Calculated properties

Within B3LYP, L12 ThRh3 is found to have a volume of 18.0 Å³ per atom. As measured, it has a volume of 17.73 Å³/atom (diffraction).